Computed values

formula  symmetry  system  functional  remark  result  experimental value
Ba2O8Si2Ti  P4bm, #100  -  HSE06 hybrid DFT  -  computed minimum direct band gap 6.00 eV; crystal density 4.39 g/cm³; energy above the convex hull of competing phases -12 meV/atom  density 4.45 g/cm³ (fresnoite, single crystal, synthetic)
CsCuS4  P212121  -  r²SCAN+rVV10  -  bulk modulus K 21 GPa  -
TiW7  Im-3m, #229  Cu interstitial (Cu_i)  r2SCAN meta-GGA  -  lattice volume expansion due to a single copper interstitial 16.5 Å^3; change in total cell magnetisation on addition of one copper atom 0.00 Bohr magnetons  -
AsCoS  Pca21, #29  -  r2SCAN meta-GGA  -  cell volume per atom 14.3 Å³ per atom  volume 14.51 Å³/atom (diffraction)
Pb3SnO5  P21  -  G0W0 with spin-orbit coupling  -  computed band gap 3.67 eV  -
BeSiP2  I-42d  -  r2SCAN meta-GGA  -  crystal density 2.46 g/cm³; energy above the convex hull of competing phases -153 meV/atom; cohesive energy Ec 4.26 eV/atom  -
Bi5Cu4S10  C2/m, #12  (201) face  r²SCAN+rVV10  -  surface formation energy 0.48 J m⁻²  -
tetragonal O4TiZn2  -  Cl interstitial (Cl_i)  the study of a defect (r²SCAN, against HSE06's band edges)  -  defect formation energy E_f (EF at midgap, most favorable chemical potentials) 4.94 eV; mid-gap formation enthalpy ΔHf of the Cl interstitial (Δμ_Cl = 0 relative to the element) 3.74 eV  -
BNi4Th  P6/mmm, #191  (10-12) face, without spin polarization  r2SCAN meta-GGA  -  surface formation energy 1.98 J m⁻²  -
MgTa2N4  Cmcm  interstitial F  r2SCAN meta-GGA  with one N atom pushed out of its site  lattice volume expansion due to a single fluorine interstitial 12.2 Å^3  -
Nb5Ta2Ti4  P-1, #2  (01-3) face  r2SCAN meta-GGA  -  surface formation energy 2.14 J m⁻²  -
SSc2Sn  R-3m, #166  (10-14) face  r²SCAN+rVV10  -  surface formation energy 0.72 J m⁻²  -